HSE run on CdI2-type magnesium iodide finished: computed E_g (direct) = 4.74 eV
r²SCAN run on OsO2Cl (space group Cmcm) finished: spectral width of the hyperbolic region = 0.88 eV, CIELAB chroma C*_ab = 19, color coordinate L* = 69, red–green coordinate a* = 10, b* component in CIE L*a*b* color space = 16, lowest of the three principal plasma energies = 0.59 eV
Boltzmann equation in r²SCAN run on hexagonal Be2KNaSb2 (space group P-6m2), temperature: 300, grain: 50 finished: directionally averaged lattice thermal conductivity κ_L at 300 K from the r2SCAN phonon BTE = 5.54 W/mK, 300 K lattice thermal conductivity (LTC) in the lowest-κ direction from r2SCAN Boltzmann transport calculations = 1.05 W/mK, r2SCAN Boltzmann-transport lattice thermal conductivity anisotropy (highest/lowest direction) at 300 K = 7.38, mean fractional phonon linewidth at T = 300 K from r²SCAN Boltzmann transport calculations = 2.2 %, coherence fraction κ_C/(κ_P + κ_C) at 300 K from r2SCAN BTE calculations = 1 %, κ_L (r2SCAN, T = 300 K, grain size 50 nm) = 3.2 W/mK
GGA-PBE run on rhombohedral lead monoxide (PbO) (space group R-3) finished: m_e* = 0.83 m_0
HSE run on tetragonal Cs3P7 (space group P41) finished: computed E_gap = 3.10 eV
r²SCAN+rVV10 run on triclinic Cl10Hf3 (space group P-1) finished: ΔE_f = -2.07 eV per atom
r²SCAN+D4, averaged at 300 K run on AgBiS2 (space group Fd-3m) finished: ⟨m_h*⟩ = 0.45 m_0
r²SCAN run on hexagonal COsTc2 (space group P63/mmc) finished: magnetic moment = 0.00 μB per atom
r²SCAN+rVV10 run on orthorhombic INiSe (space group Pmmn) finished: density = 5.96 g/cm3, energy relative to competing phases = 74 meV/atom, E_coh = 3.29 eV per atom, electronic density of states at the Fermi level N(E_F) = 0.55 per eV per atom
r²SCAN run on hexagonal Co3Ge2Sn (space group P6/mmm) finished: computed E_gap = 0.00 eV
r²SCAN run on ScO (space group Pm-3m) finished: site magnetic moment (max.) = 0.16 μB, spontaneous magnetization = 0.14 T, magnitude of the spin polarization at the Fermi level = 73 %, E(lowest non-FM order) − E(FM) = 10.6 meV per magnetic atom
r²SCAN+rVV10 run on Ti2O3F (space group Amm2) finished: lowest of the three principal plasma energies = 1.17 eV, integrated solar absorptance A_sol of an optically flat surface = 79 %, −Re(ε)/Im(ε) at a wavelength of 633 nm = 0.00, reflectance R at λ = 633 nm = 8 %, reflectivity difference ΔR between polarisations at λ = 633 nm = 7 points
r²SCAN run on hexagonal CdInLa (space group P-62m) finished: magnetic moment = 0.00 μB per atom
r²SCAN run on monoclinic AlCaNbO5 (space group Cc) finished: volume = 12.6 Å3/atom
HSE run on RbCu3S2 (space group C2/m) finished: ΔE_f = -0.60 eV per atom
Boltzmann equation in PET-MAD, on a structure that the potential relaxed and DFT didn't run on orthorhombic Cs2P2Si (space group Ibam), temperature: 300 finished: wave-like tunneling fraction of κ_L at 300 K from the Boltzmann transport equation with a machine learning potential = 3 %, four-phonon scattering rate normalized to the total rate for heat-carrying phonons at 300 K (BTE with MLP force constants) = 14 %, cutoff MFP giving half of the total lattice thermal conductivity at 300 K by the BTE with a machine-learned force field = 11.3 nm
optB86b-vdW run on L-antimony(III) oxyfluoride finished: computed E_gap = 2.99 eV
r²SCAN+rVV10 run on trigonal In3Pd2 (space group P-3m1) finished: ΔE_f = -0.56 eV per atom; vs expt.: formation enthalpy -285 kJ/mol, or -0.591 eV per atom (at 300 K, by direct drop calorimetry)
HSE run on trigonal S6Ti2Zr (space group P-31m) finished: computed E_g (direct) = 1.59 eV
HSE run on KNa2Bi (space group Pnma) finished: computed E_g (direct) = 0.32 eV
r²SCAN+rVV10 run on triclinic Br3I3Na (space group P1) finished: ΔE_f = -0.54 eV per atom
r²SCAN run on tetragonal Ag2AuPd (space group P4/mmm) finished: volume = 16.7 Å3/atom
r²SCAN+D4 run on orthorhombic F2GeS (space group Cmc21) finished: volume = 20.0 Å3/atom
r²SCAN run on orthorhombic S2SeSn3 (space group Ama2) finished: high-frequency dielectric constant = 12.37, lowest Γ-point optical vibrational wavenumber = 45 cm^-1, wavenumber of the highest vibrational mode at the Brillouin zone center with TO–LO splitting = 281 cm^-1
r²SCAN+rVV10, averaged at 300 K run on monoclinic AsS2Sb2 (space group C2/m) finished: ⟨m_h*⟩ = 0.34 m_0
DD-r²SCANH with spin-orbit coupling run on CsIF (space group I4/mmm) finished: bandgap difference (lowest direct − fundamental, DD-r2SCANH) = 0.00 eV
r²SCAN run on NaRa (space group Pm-3m) finished: volume = 57.7 Å3/atom
r²SCAN run on orthorhombic Ca3NPb (space group Pnma) finished: magnetic moment = 0.00 μB per atom
r²SCAN run on rhombohedral Bi2IInSe4 (space group R3m) finished: density = 6.17 g/cm3, energy relative to competing phases = 24 meV/atom, E_coh = 2.80 eV per atom
r²SCAN run on hexagonal H2PbY (space group P63/mmc) finished: density = 7.47 g/cm3, energy relative to competing phases = 119 meV/atom, E_coh = 3.39 eV per atom, electronic density of states at the Fermi level N(E_F) = 0.23 per eV per atom
r²SCAN+rVV10 run on monoclinic NaRbSe3Ti (space group C2/c) finished: ΔE_f = -1.40 eV per atom
GGA-PBEsol run on tetragonal CuLiSn2 (space group P4/mmm) finished: ΔE_f = -0.10 eV per atom